DFT results

Q: What does r2SCAN+rVV10 give for NbW4Mo [P3m1]?
A: The volume is 16.1 Å³ per atom.

Q: What does HSE06 give for Cu4 Nb1 Zn1 [F-43m]?
A: The bulk modulus is 143 GPa.

Q: What does PBEsol give for chalcopyrite copper indium sulfide ((001) plane strained biaxially by +3%, remaining dimensions unchanged)?
A: The energy relative to the unstrained cell is 17.47 meV/atom and the mean in-plane stress, positive in tension is 4.209 GPa.

Task: estimate the PBEsol result for Au7 Co1 [Fm-3m] (remark: not the ground state).
Answer: lowest optical phonon at the zone centre (negative if imaginary) 39.23 cm⁻¹

Task: estimate the PBEsol result for MgZn2Se3 [P3m1].
Answer: calculated band gap 1.44 eV

Task: estimate the r2SCAN+SOC result for BaMgSnSe4 [P4/nbm] (on the lattice of BaMgTiSe4).
Answer: calculated smallest direct gap 2.024 eV

Q: What does HISS give for Ir3 Mg1 Ti2 [P4/mmm]?
A: The calculated band gap is 0.00 eV.

Q: What does mBEEF give for Mo1 Ti1 [Cmm2]?
A: The density of states within about 0.2 eV of the Fermi level is 1.279 states/eV per atom.

Task: estimate the HSE06 result for N2 O1 Zr2 [C2/m].
Answer: calculated band gap 3.29 eV

Task: estimate the vdW-DF3-opt2 result for Mo3 Nb1 [P4₂/mmc].
Answer: density of states within about 0.2 eV of the Fermi level 0.746 states/eV per atom

Task: estimate the PBEsol result for Br1 Cl4 I1 Na2 S1 [I4] (remark: doubtful).
Answer: mean electron mass 0.27 electron masses

Q: What does r2SCAN give for Hf1 Li3 Se6 Zr2 [P-31m]?
A: The energy of formation is -1.53 eV per atom.

Task: estimate the HSE06 result for Cd2Cu2SiGe [P-6m2].
Answer: density of states within about 0.2 eV of the Fermi level 0.316 states/eV per atom, shear modulus (Hill average) 23.25 GPa, Young's modulus (Hill average) 63.49 GPa, elastic constant C11 154.6 GPa, elastic constant C12 74.04 GPa and elastic constant C13 48.53 GPa

Task: estimate the HSE06 result for LiNbO3-type ZnPbO₃.
Answer: volume 12.2 Å³ per atom

Q: What does r2SCAN give for Al4 Ga1 Ni1 [P4/mmm]?
A: The energy of formation is -0.29 eV per atom.

Q: What does r2SCAN+SOC give for Be1 Hg1 S2 [Pmc2₁]?
A: The hole mass (harmonic mean over directions) is 0.519 m_e.

Q: What does r2SCAN give for As2 La6 P1 Sb3 [C2/m]?
A: The mean distance from As to its 6 nearest neighbours is 3.122 Å and the mean distance from P to its 6 nearest neighbours is 3.088 Å.

Task: estimate the PBEsol result for wolframite-type NiMoO4 [P2/c] (-1% biaxial strain in the (010) plane) (remark: not the ground state).
Answer: largest spin moment on one atom 1.470 μB, energy relative to the unstrained cell 1.840 meV/atom and mean in-plane stress, positive in tension -2.891 GPa
In the lab, unstrained NiMoO4 (C2/m) shows an ordered moment of 1.45 μB (for Ni, 1.5 K, neutron powder diffraction).

Q: What does vdW-DF2 give for Cs1 Sb1 Sn1 [R3m]?
A: The mean electron mass is 0.83 electron masses.

Q: What does HSE06 give for trichromium silicide [Pm-3n] (-1% (111) biaxial strain) (remark: without LO-TO splitting)?
A: The top optical phonon is 452 cm⁻¹.

Q: What does OFR2 give for Mo1 V1 [Fd-3m]?
A: The volume is 14.2 Å³ per atom.

Task: estimate the r2SCAN result for ordered Rb₀.₇₅Li₀.₂₅I₂ [Cm].
Answer: energy of formation -1.23 eV per atom

Q: What does r2SCAN give for Cu2 Rh1 [P-3m1]?
A: The lowest optical phonon at the zone centre (negative if imaginary) is 98.73 cm⁻¹, the resistivity from phonons at 300 K (in the basal plane) is 10.83 μΩ cm, the resistivity from phonons at 300 K (along c) is 8.297 μΩ cm, the electron-phonon coupling constant λ is 0.308 and the electrons' mean free path at 300 K is 8.751 nm.

Task: estimate the PET-OMAD-S (machine-learned potential) result for Ge3 Hf1 O8 [P2/m].
Answer: bulk modulus 224 GPa